At the r2SCAN+rVV10 level, ZrTl₂I₄Cl₂ in C2/m, No. 12 shows a volume of 34.9 Å³ per atom.
At the r²SCAN level, the lithium magnesium rhodium oxide LiMgRhO₄ in Imma, No. 74 shows a volume of 10.8 Å³ per atom.
At the r²SCAN level, Mg₂In₁₂Sn₅ intermetallic in C2/m, No. 12 shows a volume of 27.0 Å³ per atom.
At the r²SCAN level, SnK₄As₂F₁₄ in P1̄, No. 2 shows a volume of 16.0 Å³ per atom.
At the r²SCAN level, RuBiSbO₆ in P3̄1c, No. 163 shows a volume of 13.2 Å³ per atom.
According to r2SCAN+rVV10, AuSe3 in Pnma has a volume of 27.0 Å³ per atom.
At the r²SCAN level, the lithium calcium plutonium fluoride Li₂CaPuF₈ in I4̄, No. 82 shows a volume of 12.2 Å³ per atom.
At the r2SCAN+rVV10 level, the strontium silver bismuth sulfide Sr₂AgBiS₄ in P2/m, No. 10 shows a volume of 24.6 Å³ per atom.
At the r²SCAN level, Ti₅Ni₄Zn intermetallic in P4/mmm, No. 123 shows a volume of 13.9 Å³ per atom.
According to r²SCAN, Zn₂Rb₂TeO₆ in C2/m, No. 12 has a volume of 14.9 Å³ per atom.
At the r²SCAN level, LaAgZn₃ intermetallic in P6₃/mmc, No. 194 shows a volume of 20.2 Å³ per atom.
At the r2SCAN+rVV10 level, Rb2SiTe3 in P-1 shows a volume of 40.0 Å³ per atom.
According to r2SCAN+U, MnAl₂Sb₂P₆O₂₄ in P2₁/c, No. 14 has a volume of 12.3 Å³ per atom.
At the r²SCAN level, MnRu₅ intermetallic in Cm, No. 8 shows a volume of 13.5 Å³ per atom.
At the r²SCAN level, BaSrPt8B2 in P6/mmm shows a volume of 17.0 Å³ per atom.
According to r²SCAN, the strontium gallium germanide Sr₄Ga₃Ge in Pmm2, No. 25 has a volume of 30.6 Å³ per atom.
At the r²SCAN level, the nickel silver silicide Ni₄Ag₂Si₇ in C2/m, No. 12 shows a volume of 13.8 Å³ per atom.
According to r²SCAN, WRbO₂F₃ in Imma, No. 74 has a volume of 17.1 Å³ per atom.
At the r²SCAN level, Nb₁₂RuSn₃ intermetallic in Pmmm, No. 47 shows a volume of 18.2 Å³ per atom.
At the r2SCAN+U level, PtCuLa₄Ba₂O₁₀ in Cmmm, No. 65 shows a volume of 15.5 Å³ per atom.
According to r²SCAN, YCeO₂Se in Cm, No. 8 has a volume of 19.8 Å³ per atom.
At the r²SCAN level, Sc₅Ir₄Pd intermetallic in P4/mmm, No. 123 shows a volume of 16.8 Å³ per atom.
At the r2SCAN+rVV10 level, TcK₂Br₄Cl₂ in C2/m, No. 12 shows a volume of 28.6 Å³ per atom.
At the r²SCAN level, the lithium dysprosium erbium sulfide Li₄DyEr₃S₈ in R3̄m, No. 166 shows a volume of 20.0 Å³ per atom.
At the r²SCAN level, the calcium palladium gallium phosphide Ca₂Pd₇GaP₃ in I4̄m2, No. 119 shows a volume of 16.8 Å³ per atom.
According to r2SCAN+rVV10, C₁₃H₁₆S₅ in P2₁, No. 4 has a volume of 10.6 Å³ per atom.
At the r²SCAN level, TiTaGaN in P-6m2 shows a volume of 13.3 Å³ per atom.
According to r²SCAN, yttrium(III) sulfide in P2₁/m, No. 11 has a volume of 23.2 Å³ per atom.
At the r2SCAN+U+rVV10 level, V₂AtBr₅ in C2, No. 5 shows a volume of 30.4 Å³ per atom.
According to r²SCAN, Mn₆Ge₂CN in P4̄m2, No. 115 has a volume of 12.8 Å³ per atom.
According to r2SCAN+rVV10, the calcium zirconium antimonide CaZrSb in I4/mmm, No. 139 has a volume of 26.6 Å³ per atom.
In the lab, C5H9CuNO5 (P-1) shows a volume of 9.83 Å³/atom (193 K, diffraction). According to r2SCAN+rVV10, C₅H₉CuNO₅ in P1̄, No. 2 has a volume of 9.1 Å³ per atom.